{"formula": "AlGaBN3", "sg": "P3m1", "xc": "PET-MAD-S 1.6 (machine-learned potential)", "volume [Å³/atom]": 9.3}
{"formula": "TaAs", "sg": "P63/mmc", "xc": "MACE-MPA-0 (machine-learned potential)", "volume [Å³/atom]": 17.2}
{"formula": "vanadium sulfide (VS2)", "sg": "P42/mnm", "xc": "MACE-MPA-0 (machine-learned potential)", "volume [Å³/atom]": 17.2}
{"formula": "titanium platinum selenide (TiPtSe4)", "sg": "P2/m", "case": "at 8 gigapascals", "xc": "optB88-vdW", "volume [Å³/atom]": 19.9}
{"formula": "ErFe2Co6As5", "sg": "Pmmn", "xc": "DFT-PBE", "volume [Å³/atom]": 13.8}
{"formula": "R-phase FeBiO3", "xc": "DFT-PBE", "volume [Å³/atom]": 12.8, "experiment": "volume 12.46 Å³/atom (298 K, diffraction)"}
{"formula": "intermetallic FePtPdNi", "sg": "R3m", "case": "ε_biax = -1% in the (10-10) plane", "xc": "DFT-PBEsol", "volume [Å³/atom]": 12.9}
{"formula": "Al3P2As", "sg": "P3m1", "xc": "PET-MAD-S 1.6 (machine-learned potential)", "volume [Å³/atom]": 21.3}
{"formula": "Sn2Si3Ge5", "sg": "R3m", "case": "+0.75% uniaxial strain along [0001]", "xc": "GFN1-xTB (tight binding)", "volume [Å³/atom]": 25.0}
{"formula": "mercury zinc sulfide (HgZnS2)", "sg": "P3m1", "xc": "PET-OMat-S (machine-learned potential)", "volume [Å³/atom]": 23.4}
{"formula": "alpha-Sn", "case": "ε_biax = -0.5% in the (111) plane", "xc": "GFN1-xTB (tight binding)", "volume [Å³/atom]": 34.2, "experiment": "unstrained Sn (Fd-3m): volume 34.19 Å³/atom (diffraction)"}
{"formula": "scandium iron nickel oxide (Sc2FeNiO6)", "sg": "P21/c", "xc": "PBE+U", "volume [Å³/atom]": 10.4}
{"formula": "Al3AsSb2", "sg": "Imm2", "xc": "PET-OMat-S (machine-learned potential)", "volume [Å³/atom]": 27.8}
{"formula": "intermetallic Pt7Cu3", "sg": "C2", "xc": "PET-OMat-S (machine-learned potential)", "volume [Å³/atom]": 14.7}
{"formula": "indium gallium aluminum selenide (In2GaAlSe6)", "sg": "P-6m2", "xc": "SevenNet-l3i5 (machine-learned potential)", "volume [Å³/atom]": 25.6}
{"formula": "indium aluminum phosphide (InAlP2)", "sg": "P-4m2", "case": "[110] axis strained uniaxially by +1%", "xc": "MS2", "volume [Å³/atom]": 22.9}
{"formula": "tetragonal perovskite RuSrO3", "sg": "I4/mcm", "case": "[110] axis strained uniaxially by +2%", "xc": "DFT-PBE", "volume [Å³/atom]": 12.6, "experiment": "unstrained RuSrO3 (Pnma): volume 12.08 Å³/atom (diffraction)"}
{"formula": "rubidium yttrium cadmium nitride (RbYCdN2)", "sg": "Ima2", "xc": "DFT-PBEsol", "volume [Å³/atom]": 23.8}
{"formula": "aluminum gallium phosphide (AlGaP2)", "sg": "P3m1", "xc": "RPBE", "volume [Å³/atom]": 21.4}
{"formula": "In", "sg": "Fm-3m", "xc": "revPBE", "volume [Å³/atom]": 28.8, "experiment": "In (I4/mmm): volume 26.02 Å³/atom (diffraction)"}
{"formula": "WMo3O12", "sg": "Pm", "case": "+2.4% biaxial strain in the (001) plane", "xc": "r2SCAN+rVV10", "volume [Å³/atom]": 12.5}
{"formula": "titanium tantalum germanide (TiTaGe2)", "sg": "Cmmm", "case": "at 5 gigapascals", "xc": "PET-OMAD-S (machine-learned potential)", "volume [Å³/atom]": 15.5}
{"formula": "yttrium scandium indium nitride (Y2ScInN4)", "sg": "R3m", "case": "ε_biax = -0.5% in the (11-20) plane", "xc": "PET-OMat-S (machine-learned potential)", "volume [Å³/atom]": 13.4}
{"formula": "niobium oxide (Nb2O5)", "sg": "Pmmn", "xc": "DFT-PBE", "volume [Å³/atom]": 14.3, "experiment": "Nb2O5 (C2/c): volume 11.91 Å³/atom (diffraction)"}
{"formula": "Ni5Au3", "sg": "I4/mmm", "case": "-1% biaxial strain in the (110) plane", "xc": "EAM (force field)", "volume [Å³/atom]": 13.2}
{"formula": "tungsten molybdenum oxide (WMoO6)", "sg": "P4/mmm", "case": "at 12 gigapascals", "xc": "PET-OMAD-S (machine-learned potential)", "volume [Å³/atom]": 13.1}
{"formula": "SnSi7", "sg": "R3m", "xc": "PET-OMAD-S (machine-learned potential)", "volume [Å³/atom]": 21.6}
{"formula": "yttrium scandium indium nitride (YSc2InN4)", "sg": "P2/m", "xc": "PET-MAD-S 1.6 (machine-learned potential)", "volume [Å³/atom]": 12.5}
{"formula": "stannite SnZnCu2Se4", "xc": "DFT (LDA)", "volume [Å³/atom]": 22.3, "experiment": "volume 22.93 Å³/atom (diffraction)"}
{"formula": "AlGa7As6Sb2", "sg": "Pm", "xc": "GFN1-xTB (tight binding)", "volume [Å³/atom]": 24.9}
{"formula": "SrAl2SnO6", "sg": "R32", "xc": "DFT-PBEsol", "volume [Å³/atom]": 10.4}
{"formula": "AlB5As6", "sg": "P-62m", "xc": "PBE+D3(BJ)", "volume [Å³/atom]": 18.5}